Calculated properties

Crystal, Space group, System, Theory, Remark, Result, observed
ordered GaP0.8As0.2, "I-4m2, #119", -, DFT-PBEsol, without LO-TO splitting, highest Γ-point phonon frequency 378 cm⁻¹, -
YAlSi, P31m, "neutral B interstitial, 27-atom cell", DFT-r2SCAN, -, largest displacement of a host atom 0.203 angstrom, -
Sn2Si5, "P1, #1", "Al-on-Si substitution (site 10 of 10), site fraction 1/20", DFT-r2SCAN, -, unit-cell edge length a 4.022 angstrom; cell length b 9.204 angstrom; lattice parameter c 10.07 angstrom; mean distance between the dopant and its 4 nearest neighbours 2.457 angstrom; ΔV_atom/V_atom 0.891 %, -
HfSnS4, "P2_1/m, #11", -, HSE06+D3, -, computed band gap 2.1 eV, -
(010) GaAl2B2N5 surface, "Imm2, #44", 21.4 Å thick film, sX-LDA, -, CBM depth below vacuum 2.1 eV, -
YCd2BiO6, "R3, #146", -, DFT-HSE06, doubtful, computed widest gap in the density of states around EF 2.580 eV, -
(100) Ca2HfO4 surface, "Pbam, #55", 8.5 Å thick film, DFT-HSE06, -, CBM depth below vacuum 3.1 eV, -
A15 Ti3Ir, -, "Zr-on-Ir substitution, site fraction 1/8", DFT-HSE06, -, DOS near EF (about ±0.4 eV) 0.872 states/eV per atom, -
La9In3O2, P-3m1, "Ge substituting for In (site 2 of 2), 1 in 6", r²SCAN+SOC, -, DOS near EF (about ±0.4 eV) 0.896 states/eV per atom, -
(110) monoclinic ZnMoO4 surface, -, 3.6 Å thick film, HISS, -, computed band gap 5.7 eV, "ZnMoO4 (P2/c): optical gap = 3.17 eV (at an unstated temperature, by optical absorption, on a powder of microcrystals)"
Y5Ir2, P-1, "Ru substituting for Ir, 1 in 8", DFT-PBEsol, -, ΔE_sub 1.1 eV, -
TaMnTe2, -, "neutral Mn vacancy defect in a sheet, supercell size: 32 atoms, reference: pure elements", DFT-HSE06, doubtful: it includes the strain energy of another functional's geometry, formation energy E_f -0.9 eV, -
Nb4VGe3, I4/mcm, -, N12, doubtful: it includes the strain energy of another functional's geometry, E_form -0.7 eV atom⁻¹, -
tolovkite (IrSbS), P213, -, vdW-DF-cx, -, computed band gap 1.4 eV, -
Pd12Ag3Cu, "P4/mmm, #123", "neutral antisite Pd on the Ag sublattice (site 1 of 2), supercell size: 32 atoms, reference: pure elements", DFT-r2SCAN, -, formation energy E_f 0.2 eV, -
ordered In0.25Al0.75P, "R3m, #160", "Ti-on-In substitution, site fraction 1/4", TPSS, -, cell spin magnetic moment 1 Bohr magnetons; largest atomic spin magnetic moment 0.730 Bohr magnetons, -
(001) NpS surface, "Fm-3m, #225", 8.1 Å thick film, DFT-r2SCAN, -, vacuum work function 2.4 eV, -
ordered In0.375Ga0.375Al0.25As, "Cm, #8", "Er-on-Al substitution (site 1 of 2), site fraction 1/6", DFT-HSE06, -, computed widest gap in the density of states around EF 0.684 eV; computed energy gap between occupied and unoccupied states 0.684 eV; cell spin magnetic moment 3 Bohr magnetons; largest atomic spin magnetic moment 3.010 Bohr magnetons, -
(010) YB2C surface, "Pbam, #55", 10.2 Å thick film, DFT-r2SCAN, -, surface energy σ 2.7 J/m2, -
CaRuSn, "P4/nmm, #129", -, BLYP, -, computed band gap 0.0 eV, -
Zr4AlC3, P63/mmc, "neutral C-on-Al antisite, 48-atom cell, from the pure elements", DFT-PBEsol, -, formation energy E_f 2.7 eV, -
Ba2Pd6SnSb, "C2/m, #12", "neutral Ba vacancy defect, 30-atom supercell", DFT-r2SCAN, -, DOS near EF (about ±0.4 eV) 0.418 states/eV per atom, -
Si5CGe4, "I-4, #82", "B-on-Si substitution (next to 1 C), site fraction 1/15", DFT-HSE06, -, computed widest gap in the density of states around EF 0.918 eV; computed energy gap between occupied and unoccupied states 0.000 eV, -
(110) CaTiF6 surface, "Fm-3m, #225", 11.6 Å thick film, DFT-HSE06, -, avg. NN distance rNN 1.908 angstrom; distance between the top and bottom atomic planes of the slab 11.61 angstrom; separation of the closest pair of atoms 1.769 angstrom, -
MgCd2SSe2, "Cmc2_1, #36", -, TASK, -, hole effective mass (harmonic mean over directions) 0.594 m_e, -
(010) Co3Cu4 surface, "Imm2, #44", 8.9 Å thick film, BLYP, doubtful: it includes the strain energy of another functional's geometry, surface energy σ 1.6 J/m2, -
Sr4Cu3NiGe2Si2, "Fmm2, #42", -, MACE-MPA-0 (machine-learned potential), -, B0 37 GPa, -
TaCuGaAl, Pmmm, "neutral Ga-on-Cu antisite, 32-atom cell, from the pure elements", r²SCAN+SOC, doubtful: it includes the strain energy of another functional's geometry, formation energy E_f 0.3 eV, -
InGa2PSb2, "Cm, #8", -, DFT-PBEsol, -, V/N 27 Å³ per atom, -
MoAl5, R-3c, "Cd substituting for Mo, 1 in 8", OFR2, -, DOS near EF (about ±0.4 eV) 0.329 states/eV per atom, -
(100) BeAg2SnS4 surface, "I-4, #82", 14.1 Å thick film, DFT-HSE06, -, computed smallest direct gap 2.478 eV, -
Y3RhPd2InSn2, Amm2, "(110) surface, 7.1 Å film", DFT-r2SCAN, -, avg. NN distance rNN 2.768 angstrom; distance between the top and bottom atomic planes of the slab 6.536 angstrom; separation of the closest pair of atoms 2.632 angstrom, -